Calculations on Pd2CuAl3 [#164] with LDA yield a density of states within about 0.2 eV of the Fermi energy of 0.214 states/eV per atom.
With PBEsol, we obtain for VPd (1 1 0) [#123] (film thickness 5.6 Å) a density of states within about 0.2 eV of the Fermi energy of 1.202 states/eV per atom.
Calculations on a (1 0 0)-oriented surface of silver copper sulfide (AgCuS) [#62] (film thickness 11.9 Å) with sX-LDA yield a computed E_gap of 0.8 eV. In the lab, bulk AgCuS (room-temperature orthorhombic (beta), Cmc21) shows a band gap of 0.9 eV (optical diffuse reflectance).
With rVV10, we obtain for Cl substituting for Te (site 1 of 4) in ZrSeTe [Cm] (1 in 12) a density of states within about 0.4 eV of the Fermi energy of 0.325 states/eV per atom.